Calculations on the (111) surface of Cu2O (space group Pn-3m) (5.0 Å film) with PBE yield a VBM depth below vacuum of 5.2 eV. When it is measured, the ionisation energy is 5.78 eV ((111) face, 90 K, 6 eV laser photoemission).

With LDA, we obtain for hexagonal-diamond germanium(10-11) surface (slab thickness 7.7 Å, H-passivated) a VBM depth below vacuum of 4.6 eV.

With rev-vdW-DF2, we obtain for a free-standing 2D crystal of trigonal PtSeTe (space group P3m1) (1 ML) (remark: doubtful) a VBM depth below vacuum of 5.8 eV.

With WC, we obtain for cubic RuTiTe(110) surface (space group F-43m) (8.6 Å thick) a VBM depth below vacuum of 4.1 eV.